Within MACE-MPA-0 (machine-learned potential), LiAg7O4 [C2/m] is found to have a formation energy per atom of -0.39 eV per atom.

Within PBE+D3(BJ), rhombohedral HfSSe [R3m, no. 160] (uniaxially strained by +1.2% along [1-100]) is found to have a V/N of 23.0 Å³/atom.

AuAgZn2 [Fm-3m] (+2.4% biaxial strain in the (001) plane) was studied in r²SCAN, where its density of states N(E) averaged over approximately E_F ± 0.2 eV equals 0.229 states/eV per atom, its average electron speed at the Fermi level equals 14.75 10⁵ m/s and its average in-plane stress (tensile positive) equals 0.839 GPa.

Within r²SCAN, hexagonal InTe [P63/mmc, no. 194] is found to have an a-axis length of 4.302 angstrom, a length of lattice vector c of 7.645 angstrom, a theoretical density of 6.571 g/cm3 and a mean nearest-neighbour distance of 3.134 angstrom. In experiments on InTe (I4/mcm), the density is 6.29 g/cm³ (298 K).

Within LDA, tetragonal MnGa2Se4 [I-42m, no. 121] ((001) plane strained biaxially by -2.4%) is found to have a largest local magnetic moment (spin contribution) of 4.571 μB. In experiments on unstrained MnGa2Se4 (I-4), the ordered moment is 4.8 μB (for Mn, neutron powder diffraction at 4.2 and 3 K).

hexagonal Tb2Mn12P7 [P-6, no. 174] was studied in GGA-PBE, where its V/N equals 12.8 Å³/atom.

Within GGA-PBEsol, orthorhombic Al4PAs3 [Amm2, no. 38] ([001], [010] shear strain component = +3.6%) is found to have an energy relative to the unstrained structure of 4.791 meV/atom and a tangential stress of 1.916 GPa.

Sr2SbVO6 [P4/mmm] was studied in SCAN, where its net spin moment equals 0.17 Bohr magnetons per atom.

trigonal Zn8S3Se3Te2 [P3m1, no. 156] was studied in PBE+D3, where its effective mass of electrons equals 0.12 m_e.

BaSi [Cmcm] was studied in AM05, where its Fermi-level density of states equals 0.327 states/eV per atom.

Within PBEsol+U, cubic PrO2 is found to have a V/N of 13.4 Å³/atom. Experimentally, it has a volume of 13.08 Å³/atom (diffraction).

Within GGA-PBEsol, Ba3ZrTi2O9 [P4/mmm] (-3% biaxial strain in the (100) plane) is found to have a calculated E_g (direct) of 1.928 eV.

Within GGA-PBE, Ti2Ru3RhAl2 [P4/mmm] (-1% biaxial strain in the (001) plane) is found to have a V/N of 14.0 Å³/atom.

Within SevenNet-0 (machine-learned potential), orthorhombic BaLuO2I [Cmcm, no. 63] is found to have a minimum optical phonon frequency ω_min at the Γ point (imaginary modes negative) of 31.47 cm^-1.

rhombohedral Ag3Cu3Sn2 [R3m, no. 160] was studied in r²SCAN (remark: doubtful: it includes the strain energy of another functional's geometry), where its formation energy per atom equals 0.16 eV per atom.

Within GGA-PBE, monoclinic Ta6CN5 [P2/m, no. 10] (at 1.5 GPa) is found to have a density of states N(E) averaged over approximately E_F ± 0.4 eV of 0.387 states/eV per atom.

monoclinic Ga2Al2P3As [Cm, no. 8] (uniaxially strained by +1% along [001]) was studied in GGA-PBE, where its maximum distance from Ga to its first-shell neighbors equals 2.469 angstrom and its mean transverse normal strain equals -0.220 %.

monoclinic BaNi2As2 [C2/m, no. 12] ((001) plane strained biaxially by +1%) was studied in GGA-PBE, where its density of states N(E) averaged over approximately E_F ± 0.2 eV equals 0.759 states/eV per atom, its energy relative to the unstrained structure equals 1.301 meV/atom and its average in-plane stress (tensile positive) equals 1.088 GPa.

Within GGA-PBEsol, rhombohedral PbCdSSe [R3m, no. 160] is found to have a reciprocal of the direction-averaged inverse hole effective mass of 0.541 m_e.

monoclinic CoPdNi2Si8 [Cm, no. 8] (+1.6% equibiaxial strain in (001), other strain components zero) was studied in GGA-PBEsol, where its density of states N(E) averaged over approximately E_F ± 0.4 eV equals 0.240 states/eV per atom, its energy relative to the unstrained structure equals 7.381 meV/atom and its average in-plane stress (tensile positive) equals 5.344 GPa.

Within PET-MAD-S 1.6+D3(BJ) (machine-learned potential), monoclinic Y6InAlN8 [C2/m, no. 12] is found to have a minimum optical phonon frequency ω_min at the Γ point (imaginary modes negative) of -111.7 cm^-1.

Within GGA-PBE, orthorhombic La2PtAlSn2 [Imm2, no. 44] is found to have an a-axis length of 4.446 angstrom, a lattice parameter b of 4.447 angstrom, a length of lattice vector c of 16.32 angstrom, a theoretical density of 7.586 g/cm3, a mean nearest-neighbour distance of 2.882 angstrom and a minimum first-shell distance around Sn of 2.632 angstrom.

A sheet of HfSe2 (+4% biaxial strain in its plane) was studied in PBE+SOC, where its IP equals 5.61 eV.

Within LDA, rhombohedral Lu4Ti3O12 [R-3, no. 148] (at 4 GPa) is found to have a calculated E_gap of 2.66 eV.